Computed values

Compound  Symmetry  System  Theory  Remark  Result  measured
CaGeP₂O₈  C2/c  -  r2SCAN  -  volume 11.5 Å³ per atom  volume 11.48 Å³/atom (293 K, diffraction)
LaSc₀.₂₅Pd₀.₇₅O₃  Pnma  random alloy  r2SCAN  -  average magnitude of the local Pd spin moment (atomic spheres) 0.16 μ_B  -
Mg₅TeSe₄  I4̄m2  (100) face, outermost layer Mg₅TeSe₄, subsurface Mg₅TeSe₄  r²SCAN+rVV10  -  occupied surface-state energy relative to the VBM 0.20 eV; average surface stress (f_xx + f_yy)/2 (positive in tension) 0.1 N/m  -
BeLiN  P2₁/c  S_N, growth conditions most conducive to defect formation  r²SCAN with HSE06 band edges  -  formation energy E_f of the defect with charge +1 for a Fermi level at the top of the valence band 0.68 eV  -
3R-tungsten(IV) sulfide  -  neutral V_S, 3a position, fractional coordinates 0, 0, 0.25, sulfur-rich environment  r²SCAN+rVV10  -  formation energy 3.21 eV  -
Be₂GeSiAs₄  I4̄  Sb_Ge  r²SCAN with HSE06 band edges  -  (+/0) level relative to the valence band maximum 1.20 eV; (+/0) level's depth below the conduction band minimum 0.05 eV  -
ScLiCs₂Cl₆  R3̄m  Gd_Li, growth conditions most conducive to defect formation  r²SCAN+rVV10 with HSE06 band edges  further charges may be stable  formation energy with the Fermi level at midgap -2.36 eV  -
CrFe₂Si  Fm3̄m  (110) face, outermost layer CrFe2Si, subsurface CrFe2Si, from the bulk band edges  r2SCAN  -  CBM depth below vacuum 4.54 eV  -
Sn₂Cd₂SbAs₃  C2  neutral V_As, Wyckoff position 2b (0, 0.24, 0.5), in the As-rich limit  r²SCAN+rVV10  -  energy of formation with atoms fixed at their unrelaxed positions 2.33 eV  -
Fe₀.₂₅Al₀.₇₅BO₃  R3̄c  random alloy  r²SCAN+U  -  average magnitude of the local Fe spin moment (atomic spheres) 4.04 μ_B  -
Al₁₆Ru₇Ti₆  Fm3̄m  (111) face, outermost layer half a layer of Ti, subsurface 3 Al  r2SCAN  -  WF 3.97 eV  -
AuAg₃SeS  I2₁3  Ag_Au, growth conditions most conducive to defect formation  r²SCAN with HSE06 band edges  -  formation energy with the Fermi level at midgap 0.04 eV  -